DFT results

PBE run on hcp Re [No. 194], +1.6% strain along the [1-100] axis, no transverse cell relaxation (remark: doubtful) finished: frequency of the lowest Γ-point optical mode (negative values denote imaginary frequencies) = 79.12 cm⁻¹
SevenNet-0 (machine-learned potential) run on ordered Sc0.5In0.5N [No. 123], at 1.5 GPa finished: frequency of the lowest Γ-point optical mode (negative values denote imaginary frequencies) = 153.1 cm⁻¹
MACE-MPA-0 (machine-learned potential) run on Fe2CoPtNi4 [No. 25] finished: frequency of the lowest Γ-point optical mode (negative values denote imaginary frequencies) = 115.4 cm⁻¹
PBEsol run on WRuIrCo [Pmmm], +1.5% uniaxial strain along [100] finished: frequency of the lowest Γ-point optical mode (negative values denote imaginary frequencies) = 98.02 cm⁻¹
PBEsol run on ordered Ga0.5Al0.5N [No. 26], -3% strain along the [010] axis, no transverse cell relaxation finished: frequency of the lowest Γ-point optical mode (negative values denote imaginary frequencies) = 142.0 cm⁻¹, average electronic part of the relative permittivity = 5.094, direction-averaged n(0) = 2.257 [measured: Ga0.5Al0.5N (alloy, P63mc): electronic permittivity = 4.4 (film, in the basal plane, infrared ellipsometry)]
r²SCAN+D3(BJ) run on ordered In0.5Ga0.5N [No. 166] finished: frequency of the lowest Γ-point optical mode (negative values denote imaginary frequencies) = 131.7 cm⁻¹
PBE run on cubic GaN, ε_[001] = +1.5%, uniaxial finished: frequency of the lowest Γ-point optical mode (negative values denote imaginary frequencies) = 507.6 cm⁻¹, average electronic part of the relative permittivity = 6.181, direction-averaged n(0) = 2.486 [measured: unstrained GaN (zinc blende, F-43m): electronic permittivity = 5.35 (single crystal, 300 K); unstrained GaN (zincblende, F-43m): refractive index = 2.5 (at 413 nm)]
r2SCAN run on AuCu I, (001) biaxial strain, ε_∥ = +1%, ε_⊥ = 0 finished: frequency of the lowest Γ-point optical mode (negative values denote imaginary frequencies) = 130.3 cm⁻¹
r2SCAN run on Sn3Si2GeO12 [No. 3], at 5 GPa finished: frequency of the lowest Γ-point optical mode (negative values denote imaginary frequencies) = 55.04 cm⁻¹
PET-OMat-S (machine-learned potential) run on SrRuNO2 [No. 123] finished: frequency of the lowest Γ-point optical mode (negative values denote imaginary frequencies) = -33.18 cm⁻¹
LDA run on ReO3-type WO3, ε_biax = +0.8% in the (110) plane (remark: doubtful) finished: frequency of the lowest Γ-point optical mode (negative values denote imaginary frequencies) = -345.2 cm⁻¹
PBE run on A7 Sb, at 1 GPa finished: frequency of the lowest Γ-point optical mode (negative values denote imaginary frequencies) = 97.03 cm⁻¹
PET-OMat-S (machine-learned potential) run on ScBiFe2O6 [R3] finished: frequency of the lowest Γ-point optical mode (negative values denote imaginary frequencies) = 122.8 cm⁻¹
PBEsol run on ordered SnHf0.5Zr0.5O3 [No. 123] finished: frequency of the lowest Γ-point optical mode (negative values denote imaginary frequencies) = -182.8 cm⁻¹, average electronic part of the relative permittivity = 7.759, direction-averaged n(0) = 2.785
MACE-MPA-0 (machine-learned potential) run on Sr2SnRuO6 [I4/m] finished: frequency of the lowest Γ-point optical mode (negative values denote imaginary frequencies) = -70.80 cm⁻¹
PET-OMat-S+D3(BJ) (machine-learned potential) run on ordered In0.5Ga0.5Se [No. 160], ε_biax = +2% in the (0001) plane finished: frequency of the lowest Γ-point optical mode (negative values denote imaginary frequencies) = 44.57 cm⁻¹
PBEsol run on wurtzite GaSb [P63mc], -1% uniaxial strain along [11-20] finished: frequency of the lowest Γ-point optical mode (negative values denote imaginary frequencies) = 36.74 cm⁻¹
PET-OMat-S (machine-learned potential) run on LiAuCuAl [No. 216] finished: frequency of the lowest Γ-point optical mode (negative values denote imaginary frequencies) = 135.1 cm⁻¹
Stillinger-Weber (force field) run on CdZnSeTe [R3m], -2.4% biaxial strain in the (10-10) plane finished: frequency of the lowest Γ-point optical mode (negative values denote imaginary frequencies) = 68.38 cm⁻¹
CHGNet 0.3.0 (machine-learned potential) run on K2La2Sn3O10 [I4/mmm] finished: frequency of the lowest Γ-point optical mode (negative values denote imaginary frequencies) = -115.7 cm⁻¹
PBEsol run on rock-salt InN [No. 225], ε_biax = -2.25% in the (001) plane finished: frequency of the lowest Γ-point optical mode (negative values denote imaginary frequencies) = 171.2 cm⁻¹
PBE+D3(BJ) run on Al2S2Se [No. 164] finished: frequency of the lowest Γ-point optical mode (negative values denote imaginary frequencies) = -111.5 cm⁻¹
RPBE run on PtAl2 [Fm-3m], on the lattice of PtIn2 finished: frequency of the lowest Γ-point optical mode (negative values denote imaginary frequencies) = 89.72 cm⁻¹
PBEsol run on PdTe2, sheet, -2% biaxial strain in its plane finished: frequency of the lowest Γ-point optical mode (negative values denote imaginary frequencies) = 61.58 cm⁻¹